Calculated properties

Q: What does DFT-LDA give for Co2Ni3Si10 in Immm, #71 (uniaxial strain ∥ [100]: -3%) (remark: doubtful: the average over energy may be far from the value at the Fermi level itself, and can even change the other way)?
A: The density of states within about 0.4 eV of the Fermi level is 0.172 states/eV per atom.

Task: estimate the r2SCAN+rVV10 result for PbSO4 in Pmn2_1, #31 (remark: doubtful).
Answer: mean electron effective mass 1.18 electron masses

Q: What does GGA-PBE give for MgNiO2 in P3m1, #156?
A: The lattice constant a is 3.008 Å, the lattice constant c is 14.50 Å, the density is 5.042 g/cm³ and the mean distance to the nearest neighbour is 2.111 Å.

Q: What does PET-OMAD-S (machine-learned potential) give for GaP in R-3m, #166?
A: The volume is 20 Å³ per atom.
As measured, GaP (F-43m) has a volume of 20.24 Å³/atom (diffraction).

Q: What does HSE06@PBE give for YGa2Al3N6 in Cm, #8?
A: The theoretical band gap is 3.7 eV.

Task: estimate the MACE-MPA-0 (machine-learned potential) result for FePtNi2 in Pmmm, #47 (under biaxial strain of +0.8% in the (001) plane).
Answer: volume 13 Å³ per atom

Task: estimate the DFT-LDA result for Cd3S2Se in P3m1, #156.
Answer: formation energy -0.6 eV per atom

Q: What does r2SCAN meta-GGA give for KAlZr2O6 in Amm2, #38?
A: The volume is 18 Å³ per atom.